Calculated properties

According to LDA, O at the F position (next to 1 Co) in NaCoF4 [#65] (O doping level: 25%) has a calculated widest gap near the Fermi level of 0.399 eV and a calculated gap between filled and empty levels of 0.399 eV. According to HSE06@PBE, GeBiSbSe4 [#160] has a calculated widest gap near the Fermi level of 0.455 eV and a calculated gap between filled and empty levels of 0.455 eV. According to PBEsol, GeSiN2O [#8] has a calculated widest gap near the Fermi level of 3.361 eV and a calculated gap between filled and empty levels of 3.361 eV. According to HSE06, a neutral missing P atom (site 1 of 2) in CdP2 (cadmium diphosphide) [#33] (supercell size: 24 atoms) has a calculated widest gap near the Fermi level of 0.662 eV, a calculated gap between filled and empty levels of 0.566 eV, a net spin moment of the cell of 1 μB and a largest spin moment on one atom of 0.223 μB. As measured, undoped CdP2 (P43212) has a band gap of 2.02 eV (single crystal, 293 K). According to HSE06, a neutral missing O atom (next to 2 Ge and 1 Si) in ordered Sn0.25Ge0.5Si0.25O2 [#35] (supercell size: 24 atoms) has a calculated widest gap near the Fermi level of 2.485 eV and a calculated gap between filled and empty levels of 2.485 eV. At the PBE+D3(BJ) level, a neutral Ga-on-Te antisite (site 2 of 3) in monoclinic GaTe [C2/m] (36-atom cell) shows a calculated widest gap near the Fermi level of 0.317 eV and a calculated gap between filled and empty levels of 0.000 eV. Experimentally, undoped GaTe (layered, C2/m) has a band gap of 1.8 eV (0 K). According to LDA, Hg at the Al position (6-fold site) in theta-alumina (on 1 of 12 sublattice sites) has a calculated widest gap near the Fermi level of 3.104 eV and a calculated gap between filled and empty levels of 0.000 eV. When undoped Al2O3 (θ, C2/m) is measured, the band gap is 7.4 eV. According to r2SCAN+SOC, Ga at the Zn position in ZnSnO3 (zinc metastannate) [#12] (on 1 of 6 sublattice sites) has a calculated widest gap near the Fermi level of 1.925 eV and a calculated gap between filled and empty levels of 0.000 eV. Measurements on undoped ZnSnO3 (R-3) find a band gap of 3.7 eV (powder, optical absorption). At the HSE06 level, a neutral Si antisite on the Ge site (site 3 of 9) in ordered Ge0.75Si0.25 [#156] (supercell size: 36 atoms) shows a calculated widest gap near the Fermi level of 0.716 eV and a calculated gap between filled and empty levels of 0.716 eV. At the HSE06@PBE level, C at the N position (site 3 of 8) in GeSi2N4 [#6] (on 1 of 16 sublattice sites) shows a calculated widest gap near the Fermi level of 2.933 eV, a calculated gap between filled and empty levels of 2.064 eV, a net spin moment of the cell of 1 μB and a largest spin moment on one atom of 0.236 μB. At the r2SCAN level, a neutral Li interstitial defect in ordered Ge0.2Si0.8 [#8] (supercell size: 30 atoms) shows a calculated widest gap near the Fermi level of 0.730 eV and a calculated gap between filled and empty levels of 0.000 eV. Experimentally, Ge0.2Si0.8 (alloy, amorphous) has an optical gap of 1.62 eV (film, hydrogenated (a-Si1-xGex:H), glow discharge). According to PBE+D3(BJ), In substituting for Pd in Pd3P2S8 [P-3m1] (11.1% In) has a calculated widest gap near the Fermi level of 0.954 eV and a calculated gap between filled and empty levels of 0.070 eV. As measured, undoped Pd3P2S8 (P-3m1) has a band gap of 2.12 eV. According to PBE, Ge at the Si position (site 1 of 2) in LuSi2NbO8 [#119] (on 1 of 8 sublattice sites) has a calculated widest gap near the Fermi level of 2.764 eV and a calculated gap between filled and empty levels of 2.764 eV. According to HSE06, YGa3N4 [#156] has a calculated widest gap near the Fermi level of 2.734 eV and a calculated gap between filled and empty levels of 2.734 eV. According to PBE, MgIn2S4 (magnesium indium sulfide) [#141] has a calculated widest gap near the Fermi level of 1.864 eV and a calculated gap between filled and empty levels of 1.864 eV. According to HSE06@PBE, a neutral Ge-on-Si antisite (site 3 of 3) in SiGe [C2/m] (36-atom cell) has a calculated widest gap near the Fermi level of 1.008 eV and a calculated gap between filled and empty levels of 1.008 eV. In experiments on Si0.5Ge0.5 (alloy, amorphous), the optical gap is 1.45 eV (film, hydrogenated a-Si,Ge:H, about 50 at.% Ge, glow discharge, Tauc plot). At the PBE level, a neutral Cu interstitial defect in KTlI2 [#123] (supercell size: 32 atoms) shows a calculated widest gap near the Fermi level of 1.927 eV and a calculated gap between filled and empty levels of 0.214 eV. At the MS2 level, SnSSe [#156] shows a calculated widest gap near the Fermi level of 0.912 eV and a calculated gap between filled and empty levels of 0.912 eV. When SnSSe (alloy, P-3m1) is measured, the band gap is 1.59 eV (nanostructure, diffuse reflectance). At the HSE06 level, a neutral missing O atom (next to 3 La, 6 O and 3 Y) in LaY2LuO6 [#156] (supercell size: 30 atoms) shows a calculated widest gap near the Fermi level of 3.151 eV and a calculated gap between filled and empty levels of 1.904 eV. At the HSE06@PBE level, Na2HCl [C2/m] (under +0.5% of biaxial strain in the (10-10) plane ({211} on the underlying cubic axes)) shows a calculated widest gap near the Fermi level of 4.985 eV and a calculated gap between filled and empty levels of 4.985 eV. At the HSE06 level, Na6Cl5I [#65] shows a calculated widest gap near the Fermi level of 5.850 eV and a calculated gap between filled and empty levels of 5.850 eV. At the HSE06@PBE level, Ge at the Sn position in K2Sn2O3 [#199] (on 1 of 8 sublattice sites) (remark: doubtful) shows a calculated widest gap near the Fermi level of 1.718 eV. According to HSEsol, a neutral missing Se atom (next to 1 Mg and 3 Zn) in ordered Mg0.5Zn0.5S0.5Se0.5 [#156] (supercell size: 48 atoms) has a calculated widest gap near the Fermi level of 1.873 eV and a calculated gap between filled and empty levels of 1.873 eV. At the HSE06 level, Zr at the Y position in LaYTa2O8 [#5] (on 1 of 4 sublattice sites) shows a calculated widest gap near the Fermi level of 4.542 eV, a calculated gap between filled and empty levels of 0.914 eV, a net spin moment of the cell of 1 μB and a largest spin moment on one atom of 0.410 μB.